Calculated properties

W$_4$AlS$_8$ (F$\bar{4}$3m) | PET-OMat-S (machine-learned potential) | lowest optical phonon at the zone centre (negative if imaginary): 98.40 cm⁻¹
titanium monoarsenide (Fm$\bar{3}$m), -4.5% biaxial strain in the (001) plane | PET-OMat-S (machine-learned potential) | lowest optical phonon at the zone centre (negative if imaginary): 219.1 cm⁻¹
magnesium orthogermanate (Fd$\bar{3}$m), +1% biaxial strain in the (110) plane | PBEsol | lowest optical phonon at the zone centre (negative if imaginary): 197.5 cm⁻¹ | mean electronic relative permittivity: 3.401 | long-wavelength refractive index (mean over directions): 1.844 [observed: unstrained Mg2GeO4 (Fd-3m): refractive index = 1.769 (powder, at 589 nm, grain immersion in white light)]
Hf2S3Se (Imm2) | MACE-MPA-0 (machine-learned potential) | lowest optical phonon at the zone centre (negative if imaginary): 43.78 cm⁻¹